Ca3Cd2Sb4 in C2/m by PBEsol => computed band gap E_g 0.00 eV
orthorhombic copper germanium telluride (Cu2GeTe3) in Imm2, No. 44, uniaxially strained by -2.25% along [001], zero transverse strain by r²SCAN => lowest zone-center optical phonon frequency (negative if imaginary) 47.01 1/cm
rock-salt lead(II) selenide, +1% biaxial strain parallel to (110), zero out-of-plane strain by rev-vdW-DF2 => lowest zone-center optical phonon frequency (negative if imaginary) 31.65 1/cm
AgCuHgGeSe4 in I-4, -0.5% biaxial strain in the (100) plane by r²SCAN => strain-induced change in total energy 0.195 meV per atom, mean in-plane stress σ_∥ (positive = tensile) -0.261 GPa
tetragonal Sn2La in I4_1/amd, No. 141 by r2SCAN+rVV10 => formation energy -0.65 eV atom⁻¹
MnFe2Al3 in P4/mmm by LDA => net magnetization 0.50 μ_B/atom
monoclinic MoSnTe4 in Cm, No. 8 by r²SCAN (remark: doubtful: it includes the strain energy of another functional's geometry) => formation energy -0.04 eV atom⁻¹
hexagonal LiSrSb in P-6m2, No. 187 by HISS+SOC => volume per atom 28.7 A^3/atom [expt.: LiSrSb (Pnma): volume 27.29 Å³/atom (diffraction)]
Cd3HgS2Te2 in P3m1, at 6 GPa by MVS => computed band gap E_g 0.98 eV
tetragonal AgRhHf4 in P4/mmm, No. 123 by HSEsol => average DOS within approximately ±0.4 eV of the Fermi level 0.433 states/eV per atom
tetragonal NiV in P4/mmm, No. 123 by PBEsol (remark: without LO-TO splitting) => ω_max(Γ) 283 1/cm
tetragonal Al2InNAs2 in I-4m2, No. 119, (001) plane strained biaxially by +3% by r²SCAN => computed band gap E_g 0.41 eV
monoclinic InAlW2O8 in Cm, No. 8 by PBEsol => volume per atom 10.9 A^3/atom
orthorhombic CuAl2 in Pmmm, No. 47 by BEEF-vdW (remark: doubtful: it relaxed to a cell whose proportions differ from the given one's by over 8%) => volume per atom 14.7 A^3/atom [expt.: CuAl2 (I4/mcm): volume 14.96 Å³/atom (diffraction)]
YScAu2O6 in P2/m by vdW-DF-C09 => computed band gap E_g 0.23 eV
tetragonal Au2PSe4 in I-42m, No. 121 by PBEsol => bulk modulus 34 GPa
AgNO3 in R-3c, +3% shear strain between [0001] and [11-20] by PBEsol => average high-frequency dielectric constant 4.079, direction-averaged n(0) 2.020 [expt.: unstrained AgNO3 (Pbca): refractive index 1.744 (293 K)]
Pd3Si2 in P-3m1 by r²SCAN => average DOS within approximately ±0.2 eV of the Fermi level 0.460 states/eV per atom, free-carrier plasma energy averaged over all directions 6.934 eV, basal-plane Drude plasma energy ħω_p 7.005 eV, unscreened plasma frequency along c 6.790 eV, directionally averaged resistivity–mean free path product 8.121 10⁻¹⁶ Ω m², ab-plane ρ × λ 7.871 10⁻¹⁶ Ω m²
monoclinic CaSrGe2TeS3 in Pm, No. 6 by PET-OMat-S (machine-learned potential) (remark: without LO-TO splitting) => ω_max(Γ) 266 1/cm
tetragonal ZnCoZrSc in P4mm, No. 99 by PET-OMat-S (machine-learned potential) => volume per atom 17.3 A^3/atom
rhombohedral Cd3Mg2S4Se in R3m, No. 160, (10-10) plane strained biaxially by -1.5% by HSE06 => volume per atom 24.7 A^3/atom
tetragonal Au3Hf in I4/mmm, No. 139 by r2SCAN+SOC => formation energy -0.47 eV atom⁻¹
cubic Co4NbTa3Si4 in P-43m, No. 215 by r²SCAN => static relative permittivity 28.4
Ga5PAs3Sb in R3m by PET-OMat-S+D3(BJ) (machine-learned potential) (remark: without LO-TO splitting) => ω_max(Γ) 352 1/cm